Calculated properties

Formula & Space group & System & Method & Remark & Result & lab value \\
\hline
AlInF4 & C2/c & - & HSE03+SOC & doubtful & hole eff. mass (directional harmonic avg.) 1.176 m_0 & - \\
monoclinic BaCO$_3$ & - & - & PET-OMat-S+D3(BJ) (machine-learned potential) & - & V/N 16.0 Å³ per atom & BaCO3 (Pnma): volume = 15.23 Å³/atom (298 K, diffraction) \\
AuCuY$_2$ & Fm$\bar{3}$m & on the lattice of Y2CuGa & HISS & - & mean density of states in a window of roughly ±0.2 eV centred on E$_F$ 0.427 states/eV per atom; ⟨v$_F$⟩ 5.872 10⁵ m/s & - \\
BaSr7Sn16 & Pm & - & HSE & - & V/N 33.9 Å³ per atom & - \\
B$_4$P$_2$NSb & P$\bar{4}$m2 & - & HSE & doubtful & calculated E$_{gap}$ 0.31 eV & - \\
CuAcSeO$_6$ & P312 & - & mBEEF & - & V/N 13.0 Å³ per atom & - \\
ZnCd$_2$STe$_2$ & Imm2 & - & GW (G0W0@HSE06) & - & calculated minimum vertical band gap 1.688 eV & - \\
AlZnCuIr & I$\bar{4}$m2 & - & DFT-LDA & - & V/N 12.7 Å³ per atom & - \\
SrCaMg4Zn2Sn2 & Amm2 & - & r²SCAN & - & V/N 25.1 Å³ per atom & - \\
GeS & P2$_1$/m & - & HSE06+D3(BJ) & - & V/N 23.1 Å³ per atom & GeS (Pnma): volume = 20.54 Å³/atom (diffraction) \\
AlB$_2$N$_3$ & Cm & at 2.5 GPa & rev-vdW-DF2 & without LO-TO splitting & highest optical phonon frequency at Γ 1302 cm⁻¹ & - \\
RbMg4Sb3 & P4/mmm & - & r²SCAN & - & heat of formation -0.62 eV per atom & - \\
TaLaSr$_2$O$_6$ & C2/m & - & SevenNet-0 (machine-learned potential) & - & bulk elastic modulus 120 GPa & - \\
Ca$_3$Sr$_3$GeS$_8$ & R$\bar{3}$m & - & SevenNet-0 (machine-learned potential) & - & elastic modulus C$_{44}$ 31.34 GPa; Poisson's ratio (Hill) 0.276; aggregate compressional wave velocity V$_P$ 5.359 km s⁻¹; polycrystalline transverse sound velocity 2.980 km s⁻¹; θ$_D$^el 333.1 K & - \\
ZnCrF6 & R-3 & +2.4% uniaxial strain along [0001] & HSE & - & lattice parameter a 5.113 Å; unit cell dimension c 13.64 Å; D$_{calc}$ 3.732 g/cm^3; ⟨d$_{NN}$⟩ 1.846 Å; minimum first-shell distance around F 1.818 Å; longest center-to-vertex distance in the F coordination polyhedron 2.038 Å & - \\
HfAu4 & I4/m & -0.5% uniaxial strain along [001] & PET-OMat-S (machine-learned potential) & - & V/N 18.1 Å³ per atom & - \\
GaNa$_2$LuS$_4$ & I$\bar{4}$ & on the lattice of LuAg2GaS4 & HSE & - & lowest Γ-point phonon frequency excluding acoustic modes (imaginary reported as negative) 50.04 cm⁻¹ & - \\
LaTiSi & P4/nmm & - & optB86b-vdW & - & mean density of states in a window of roughly ±0.2 eV centred on E$_F$ 1.262 states/eV per atom & - \\
InNa$_5$O$_4$ & C2/m & - & WC & - & V/N 15.8 Å³ per atom & - \\
Mg2Sc2Au3Zn & P-4m2 & - & DFT-LDA & - & mean density of states in a window of roughly ±0.2 eV centred on E$_F$ 0.531 states/eV per atom & - \\
In$_2$SbTe & P4/mmm & on the lattice of Sc2SbTe & DFT-LDA & - & calculated E$_{gap}$ 0.00 eV & - \\
InAuTi & P6$_3$/mmc & - & r2SCAN+rVV10 & - & mean density of states in a window of roughly ±0.2 eV centred on E$_F$ 0.850 states/eV per atom & - \\
Al$_2$AgAu & P4/mmm & - & v2-sregTM & doubtful & ⟨v$_F$⟩ 9.571 10⁵ m/s & - \\
BiAg$_3$S$_4$ & I$\bar{4}$2m & - & r²SCAN & - & lowest Γ-point phonon frequency excluding acoustic modes (imaginary reported as negative) 31.86 cm⁻¹ & - \\
CdAg$_2$SiSe$_2$S$_2$ & Pc & - & HSE & - & D$_{calc}$ 4.965 g/cm^3; ⟨d$_{NN}$⟩ 2.328 Å; lattice parameter a 6.740 Å; b lattice parameter 7.273 Å; unit cell dimension c 10.35 Å; β (conventional cell) 130.3 ° & - \\
Cd$_3$PbS$_4$ & Cm & +2% biaxial strain in the (100) plane & GGA-PBEsol & without LO-TO splitting & highest optical phonon frequency at Γ 301 cm⁻¹ & - \\
Ga$_3$AlBa$_2$O$_8$ & P1 & - & MACE-MPA-0 (machine-learned potential) & - & heat of formation -2.58 eV per atom & - \\
HfCuGa & P-6m2 & - & SevenNet-l3i5 (machine-learned potential) & - & bulk elastic modulus 131 GPa & - \\
Ni$_3$PtS$_6$ & R3 & - & GGA-PBEsol & - & elastic modulus C$_{33}$ 163.7 GPa; elastic modulus C$_{44}$ 47.34 GPa; Poisson's ratio (Hill) 0.349; aggregate compressional wave velocity V$_P$ 5.666 km s⁻¹; polycrystalline transverse sound velocity 2.729 km s⁻¹; θ$_D$^el 370.2 K & - \\
RuW$_2$ & P4/mmm & - & r²SCAN & - & mean density of states in a window of roughly ±0.2 eV centred on E$_F$ 1.119 states/eV per atom; direction-averaged Drude plasma frequency 5.284 eV; in-plane Drude plasma frequency 5.324 eV; c-axis Drude plasma frequency 5.203 eV; bulk resistivity × MFP, directional mean 7.306 10⁻¹⁶ Ω m²; in-plane ρ$_0$ × λ (⊥ c) 6.806 10⁻¹⁶ Ω m² & - \\
Cd3Zn3S2Te4 & Cm & +1.5% biaxial strain in the (001) plane & HSE & - & V/N 29.3 Å³ per atom & - \\
CdHg$_3$S$_2$Se$_2$ & Cmm2 & - & HSE & - & calculated minimum vertical band gap 0.467 eV; hole eff. mass (directional harmonic avg.) 0.122 m_0 & - \\